Formula & Symmetry & System & Theory & Remark & Result & expt. \\
\hline
InGaAlP$_{3}$(11$\bar{2}$0) surface & P3m1 & 7.9 Å film & HSE06@PBE & - & electron affinity χ 3.89 eV & - \\
B2 cobalt monoaluminide & Pm$\bar{3}$m & - & GGA-PBEsol & - & ΔH$_{f}$ -0.63 eV/atom & formation enthalpy = -26.4 kcal/mol (CsCl type) \\
Sc$_{3}$NSe$_{3}$ & P$\bar{6}$2m & neutral antisite scandium on the selenium sublattice (ScSe), 28-atom cell & PBE+D3(BJ) & - & density of states within about 0.4 eV of the Fermi energy 0.450 states/eV per atom & - \\
ordered Ge$_{0.5}$Si$_{0.5}$O$_{2}$(110) surface & C222$_{1}$ & 15.0 Å film & vdW-DF-cx & doubtful: it includes the strain energy of another functional's geometry & surface energy γ 1.11 J/m^2 & - \\
chalcopyrite copper indium selenide & - & - & GGA-PBE & - & atomic volume 25.4 Å3/atom & volume = 24.30 Å³/atom (293 K, diffraction) \\
ordered Si$_{0.5}$Ge$_{0.5}$ & P$\bar{6}$m2 & boron-for-silicon substitution (BSi) (next to 4 Si), 1 in 16 & optB88-vdW & doubtful: it includes the strain energy of another functional's geometry & ΔE$_{sub}$ 0.71 eV & - \\
orthorhombic strontium zirconium trioxide(100) surface & Pnma & 8.7 Å film & WC & - & electron affinity χ 2.30 eV & - \\
LaNO4 & I41/amd & (110) surface, 10.0 Å film & PBE0@PBE & - & electron affinity χ 1.80 eV & - \\
ordered Ta$_{0.875}$Nb$_{0.125}$C & C2/m & - & r²SCAN & - & density of states within about 0.4 eV of the Fermi energy 0.306 states/eV per atom & - \\
elemental ruthenium(10$\bar{1}$0) surface & - & 9.3 Å film & PW91 & - & density of states within about 0.2 eV of the Fermi energy 1.327 states/eV per atom & - \\
Cd$_{3}$SeTe$_{2}$(11$\bar{2}$0) surface & P3m1 & 6.9 Å film & GGA-PBE & - & electron affinity χ 3.99 eV & - \\
In2AlAs2Sb & Imm2 & (010) surface, 8.6 Å film & HSE06@PBE & doubtful: the k-points may have missed a band edge, or a crossing of bands & electron affinity χ 3.71 eV & - \\
Ta2W2Se7Te & P1 & Cl substituting for Se (site 6 of 7), 1 in 14 & optB88-vdW & doubtful & density of states within about 0.4 eV of the Fermi energy 0.399 states/eV per atom & - \\
lithium iodate & P3 & tin-for-iodine substitution (SnI), 1 in 6 & r²SCAN & - & calculated largest spacing between adjacent energy levels near the Fermi level 2.922 eV; calculated energy gap between occupied and unoccupied states 0.000 eV & undoped LiIO3 (P63): band gap = 4.43 eV (experimental indirect gap at room temperature) \\
RuCo$_{2}$(0001) surface & P$\bar{3}$m1 & 18.3 Å film & GGA-PBEsol & not the ground state & average nearest-neighbor distance 2.471 Å; vertical distance between the film's topmost and bottommost nuclei 16.28 Å; minimum nearest-neighbour distance 2.423 Å & - \\
gallium sesquiselenide & - & (010)-oriented slab, about 12 Å thick, with S for the outermost Se & WC & - & VBM depth below vacuum 5.28 eV & - \\
Li9Al4 & C2/m & (001) surface, 5.2 Å film & GGA-PBEsol & - & average nearest-neighbor distance 2.690 Å; vertical distance between the film's topmost and bottommost nuclei 4.873 Å; minimum nearest-neighbour distance 2.644 Å & - \\
monoclinic AlNbO4 & C2/m & (100) surface, 17.4 Å film & HSE06@PBE & - & electron affinity χ 3.72 eV & - \\
Rh3Si2 & P-3m1 & (0001) surface, 15.1 Å film & GGA-PBE & - & electron work function 4.63 eV & - \\
SnMgO$_{2}$(010) surface & P2$_{1}$/m & 7.0 Å film & HSE06@PBE & - & VBM depth below vacuum 5.33 eV & - \\
Ti$_{8}$C$_{5}$ & R$\bar{3}$m & boron-for-carbon substitution (BC) (site 2 of 3), 1 in 10 & SevenNet-l3i5 (machine-learned potential) & - & ΔE$_{sub}$ 1.22 eV & - \\
Bi$_{3}$SbSeTe$_{5}$(010) surface & Cm & 8.6 Å film & HSE & - & electron affinity χ 4.16 eV & - \\
TiVO$_{4}$(100) surface & P$\bar{4}$2$_{1}$m & 9.1 Å film & r²SCAN & - & maximum site-projected spin moment 1.167 μB & - \\
ZrSiC$_{2}$ & R3m & under +3.6% of biaxial strain in the (0001) plane (on the ordered crystal's own axes) & HSE & - & calculated largest spacing between adjacent energy levels near the Fermi level 1.965 eV; calculated energy gap between occupied and unoccupied states 1.965 eV & - \\
Cd$_{3}$S$_{2}$Se(11$\bar{2}$0) surface & P3m1 & 8.5 Å film & GGA-PBE & - & electron affinity χ 4.35 eV & - \\
high-pressure rhombohedral KO$_{3}$Cl & - & barium-for-potassium substitution (BaK), 1 in 7 & GGA-PBE & doubtful & net spin magnetisation per cell 0.942 μB & - \\
Ni2ZnGa & P4/mmm & - & GGA-PBEsol & - & calculated bandgap 0.00 eV & - \\
MoVS2Te2 & P-6m2 & - & AM05 & - & density of states within about 0.4 eV of the Fermi energy 0.486 states/eV per atom; spin polarization P close to the Fermi level -18.89 %; maximum site-projected spin moment 0.691 μB & - \\
2H-tungsten(IV) sulfide & P6$_{3}$/mmc & isolated sheet, 4 layers & r²SCAN+rVV10 & - & VBM depth below vacuum 5.38 eV & WS2 (R3m): ionisation energy = 5.74 eV (film, 1 layer) \\
titanium & - & (0001)-oriented slab, about 12 Å thick & GGA-PBEsol & - & unit-cell parameter a 4.513 Å; average nearest-neighbor distance 2.632 Å; out-of-plane distance between the outermost atoms 10.92 Å & - \\
Mg3B2O6 & Pnnm & Hg substituting for B, 25% Hg & PBE+D3(BJ) & - & calculated largest spacing between adjacent energy levels near the Fermi level 2.279 eV; calculated energy gap between occupied and unoccupied states 0.057 eV & - \\
zinc-blende boron monophosphide & F$\bar{4}$3m & neutral phosphorus monovacancy (VP), 54-atom cell & PBE+D3(BJ) & doubtful & net spin magnetisation per cell 0.045 μB; maximum site-projected spin moment 0.004 μB & - \\